PBE+D3(BJ) predicts that hexagonal WNbS₂Se₂ in P6̄m2, #187 (at 2 GPa) has an electronic DOS in a window of about ±0.2 eV centered on the Fermi energy of 0.484 states/eV per atom.
PBE gives hexagonal CoBC in P6̄m2, #187 (at 6 GPa) an electronic DOS in a window of about ±0.2 eV centered on the Fermi energy of 0.974 states/eV per atom, a Fermi velocity averaged over the Fermi surface of 2.011 10⁵ m/s, a spin polarization near the Fermi level of -85.53 % and a highest spin moment of any atom of 1.530 Bohr magnetons.
GW (G0W0 from PBE) predicts that tetragonal In₂PAs in P4̄m2, #115 has a calculated energy gap of 0.60 eV.
PBE predicts that a nanosheet of ZrSSe (on the lattice of SnSSe) has an IP of 6.06 eV.
PBEsol gives Rb2MgZnF6 in P4/mmm a formation enthalpy of -2.92 eV atom⁻¹.
LDA gives L12 PdCu3 in Pm-3m (started as Pm-3m) (remark: doubtful: it includes the strain energy of another functional's geometry) an energy relative to the P4/mmm (form 1) phase of 4.82 meV atom⁻¹.
PBEsol predicts that rhombohedral Zr₂NO in R3̄m, #166 (at 7.5 GPa) has a volume of 11.5 Å³/atom.
PBEsol gives orthorhombic PdPtFeMn in Cmmm, #65 (+2% biaxial strain in the (001) plane) a lattice parameter a of 7.803 Å, a lattice constant b of 10.78 Å, a c of 2.694 Å, a ρ of 12.08 g/cm³, a nearest-neighbor distance averaged over all atoms of 2.641 Å and a shortest Mn–neighbor distance in the first coordination shell of 2.682 Å.
GW (G0W0 from PBE) gives trigonal ZnHgMgS₃ in P3m1, #156 (-0.8% biaxial strain in the (0001) plane) a calculated energy gap of 1.60 eV.
PBE+D3(BJ) gives monoclinic AgSbO₂ in C2/m, #12 (remark: doubtful: it includes the strain energy of another functional's geometry) a formation enthalpy of -0.79 eV atom⁻¹.
PBE predicts that rhombohedral Ti₂Hf₂CN₃ in R3m, #160 (+2% biaxial strain in the (0001) plane) has an electronic DOS in a window of about ±0.2 eV centered on the Fermi energy of 0.387 states/eV per atom, a strain energy E_s of 13.56 meV atom⁻¹ and an average in-plane normal stress (+ tensile, − compressive) of 9.898 GPa.
When unstrained SnNb3 (phase not stated) is measured, the band gap is 0 eV (a metal, no gap). PBE gives cubic SnNb₃ in Pm3̄m, #221 (+3.6% shear strain between [001] and [110]) a calculated energy gap of 0.00 eV.
As measured, GaN (wurtzite, P63mc) has a bulk modulus of 195 GPa. PBEsol gives β-GaN a bulk modulus B of 188 GPa.
PBEsol predicts that rhombohedral InCo₃O₆ in R3, #146 (on the lattice of Ti3InO6) has an electronic DOS in a window of about ±0.2 eV centered on the Fermi energy of 0.831 states/eV per atom, a spin polarization near the Fermi level of -46.73 % and a highest spin moment of any atom of 2.521 Bohr magnetons.
Measurements on ZnO (P63mc) find a highest zone-centre phonon of 552 cm⁻¹ (the silent B1 mode, at 10 K, by inelastic neutron scattering, on a single crystal). LDA predicts that B3 ZnO (remark: without LO-TO splitting) has a top zone-centre optical mode of 426 1/cm.
HSE06@PBE gives tetragonal GeWO₅ in I4mm, #107 a calculated direct gap E_g,dir of 4.129 eV.
PET-OMat-S (machine-learned potential) predicts that rhombohedral Ni₃Al₂P in R3̄m, #166 has a VRH shear modulus G of 57.45 GPa, a Hill Young's modulus E_H of 154.0 GPa, a second-order elastic constant C11 of 233.7 GPa, a second-order elastic constant C12 of 119.7 GPa, a second-order elastic constant C13 of 102.0 GPa and a second-order elastic constant C33 of 339.6 GPa.
r²SCAN predicts that orthorhombic AuMnAg₄O₅ in Cmcm, #63 has a calculated E_CBM − E_VBM over the mesh k-points only (may exceed the true E_g, taken as 0 if below 0.1 eV) of 0.30 eV.
In experiments on PbBa2O4 (tetragonal, I4/mmm) at ambient pressure, the band gap is 1.7 eV (powder). HSE06@PBE gives Ruddlesden-Popper PbBa₂O₄ (at 10 GPa) a calculated energy gap of 2.61 eV.
r²SCAN gives TlAlO2 in Fd-3m a calculated energy gap of 2.64 eV.
As measured, Na (Im-3m) has a volume of 37.71 Å³/atom (5 K, diffraction). r²SCAN gives tetragonal Na in I4/mmm, #139 a volume of 37.7 Å³/atom.
When Tl3Pr (Pm-3m) is measured, the formation enthalpy is -43.77 kcal/mol (AuCu3 type, 298 K, DTA). PET-OMat-S (machine-learned potential) gives cubic Tl₃Pr in Pm3̄m, #221 (remark: not the ground state) a formation enthalpy of -0.35 eV atom⁻¹.
PBEsol predicts that Ru2Si in Pnma (+2% biaxial strain in the (100) plane) has a volume of 13.2 Å³/atom.
vdW-DF-C09 predicts that orthorhombic Rb₂Se₃ in Cmc2₁, #36 has a harmonic average of the effective mass of holes over crystal directions of 1.264 m₀.